Computed values

Hf2KLaO6 in Pmm2, no. 25 by SevenNet-0 (machine-learned potential) (remark: without LO-TO splitting) → highest Γ-point phonon frequency 748 cm⁻¹
BiLiO2 in P4mm, no. 99 by PBE+D3(BJ) (remark: without LO-TO splitting) → highest Γ-point phonon frequency 476 cm⁻¹
CdSSeZn in P3m1, no. 156, at 4 GPa by Stillinger-Weber (force field) (remark: without LO-TO splitting) → highest Γ-point phonon frequency 448 cm⁻¹
zinc-blende MnN in F-43m, -2% biaxial strain in the (110) plane by PET-OMat-S (machine-learned potential) (remark: without LO-TO splitting) → highest Γ-point phonon frequency 571 cm⁻¹
PtSe4Sn, 2D form by r²SCAN (remark: without LO-TO splitting) → highest Γ-point phonon frequency 237 cm⁻¹
MoSi8TiZr2 in P2, no. 3 by MACE-MPA-0 (machine-learned potential) (remark: without LO-TO splitting) → highest Γ-point phonon frequency 351 cm⁻¹
Se4Ta in P4/mcc, no. 124 by PET-OMAD-S (machine-learned potential) (remark: without LO-TO splitting) → highest Γ-point phonon frequency 222 cm⁻¹
HLi4P in I41/a, no. 88 by PBEsol (remark: without LO-TO splitting) → highest Γ-point phonon frequency 918 cm⁻¹
Ba2NbO6Pb in Amm2, no. 38 by MACE-MPA-0 (machine-learned potential) (remark: without LO-TO splitting) → highest Γ-point phonon frequency 678 cm⁻¹
WC in Fm-3m, -1% biaxial strain in the (110) plane by MACE-MPA-0 (machine-learned potential) (remark: without LO-TO splitting) → highest Γ-point phonon frequency 76 cm⁻¹
CaF12Pt2Zn in P-1, no. 2 by PET-MAD-S 1.6 (machine-learned potential) (remark: without LO-TO splitting) → highest Γ-point phonon frequency 621 cm⁻¹
CdHgSeTe in Pmm2 by Stillinger-Weber (force field) (remark: without LO-TO splitting) → highest Γ-point phonon frequency 232 cm⁻¹
MoSi4Ti2Zr in Pmmm, no. 47 by PET-MAD-S 1.6 (machine-learned potential) (remark: without LO-TO splitting) → highest Γ-point phonon frequency 418 cm⁻¹
GeSiW in I4mm, no. 107 by PET-OMat-S (machine-learned potential) (remark: without LO-TO splitting) → highest Γ-point phonon frequency 349 cm⁻¹
BiInSb2 in P-4m2, no. 115 by SevenNet-l3i5 (machine-learned potential) (remark: doubtful: it relaxed to a cell whose proportions differ from the given one's by over 8%; without LO-TO splitting) → highest Γ-point phonon frequency 141 cm⁻¹
BiO6ScSn2 in Amm2, no. 38 by SevenNet-0 (machine-learned potential) (remark: without LO-TO splitting) → highest Γ-point phonon frequency 581 cm⁻¹
YSc2N3 in I4/mmm, +1.6% biaxial strain in the (001) plane by rev-vdW-DF2 (remark: without LO-TO splitting) → highest Γ-point phonon frequency 593 cm⁻¹
CoHf2Ru3Si4 in C222, no. 21 by PET-OMat-S (machine-learned potential) (remark: without LO-TO splitting) → highest Γ-point phonon frequency 503 cm⁻¹
AlAs3Ga2 in P3m1, no. 156 by PBE+D3(BJ) (remark: without LO-TO splitting) → highest Γ-point phonon frequency 370 cm⁻¹
wurtzite CuCl in P63mc by PBEsol (remark: without LO-TO splitting) → highest Γ-point phonon frequency 274 cm⁻¹; vs experiment: CuCl (F-43m): highest zone-centre phonon 166 cm⁻¹ (4.2 K, inelastic neutron scattering)
wurtzite GaN in P63mc, +1% uniaxial strain along [1-100] by PBEsol (remark: without LO-TO splitting) → highest Γ-point phonon frequency 674 cm⁻¹; vs experiment: unstrained GaN (P63mc): highest zone-centre phonon 692 cm⁻¹ (300 K, inelastic x-ray scattering)
sudovikovite (PtSe2) by rev-vdW-DF2 (remark: without LO-TO splitting) → highest Γ-point phonon frequency 213 cm⁻¹
CsVBr3 in P63/mmc, +1.5% biaxial strain in the (10-10) plane by PBEsol (remark: not the ground state; without LO-TO splitting) → highest Γ-point phonon frequency 283 cm⁻¹
GaAl2AsSb2 in P3m1 by LDA (remark: without LO-TO splitting) → highest Γ-point phonon frequency 359 cm⁻¹
ClHgNZn in P3m1, no. 156, in the CdZnNCl lattice by PET-OMat-S+D3(BJ) (machine-learned potential) (remark: without LO-TO splitting) → highest Γ-point phonon frequency 562 cm⁻¹
SSe2Sn3 in P-3m1, no. 164, at 1.5 GPa by vdW-DF-C09 (remark: without LO-TO splitting) → highest Γ-point phonon frequency 211 cm⁻¹
CN2Ti3 in C2/m, no. 12 by PET-OMat-S (machine-learned potential) (remark: without LO-TO splitting) → highest Γ-point phonon frequency 683 cm⁻¹
HfO9Sn2Sr3 in P4/mmm, no. 123 by SevenNet-0 (machine-learned potential) (remark: without LO-TO splitting) → highest Γ-point phonon frequency 746 cm⁻¹
As2CaCd2 in P-3m1, no. 164 by PBE+D3 (remark: without LO-TO splitting) → highest Γ-point phonon frequency 194 cm⁻¹
Mo2SeS3, sheet, -0.8% biaxial strain in its plane by Stillinger-Weber (force field) (remark: without LO-TO splitting) → highest Γ-point phonon frequency 498 cm⁻¹
AlN4Sc2Y in Cm, no. 8 by PET-OMat-S (machine-learned potential) (remark: without LO-TO splitting) → highest Γ-point phonon frequency 630 cm⁻¹
ordered Mg0.5Zn0.5O in Cmmm, no. 65, biaxially strained by +1.6% in the (001) plane, cell otherwise fixed by PBE+D3 (remark: without LO-TO splitting) → highest Γ-point phonon frequency 575 cm⁻¹